Simulation summary

Nb₆O₁₂I₇ (#12) was studied in r2SCAN+rVV10, where its incompressibility equals 22 GPa. GdBO₃ (#11) was studied in r2SCAN+rVV10, where its incompressibility equals 128 GPa. As measured, GdBO3 (monoclinic pseudo-vaterite, C2/c) has a bulk modulus of 170 GPa (nanostructure, 300 K, synchrotron powder XRD in diamond anvil cell). NaB₃O₅ (#9) was studied in r2SCAN, where its incompressibility equals 52 GPa. Within r2SCAN, Na₂SnF₆ (#136) is found to have an incompressibility of 41 GPa. Zr₃Co (#63) was studied in r2SCAN, where its incompressibility equals 100 GPa. TlAgI₂ (#140) was studied in r2SCAN+rVV10, where its incompressibility equals 25 GPa. Li₅ZnGeAs (#187) (spin polarization neglected) was studied in r2SCAN, where its incompressibility equals 42 GPa. CaTbMg₂ (#225) was studied in PBE, where its incompressibility equals 34 GPa.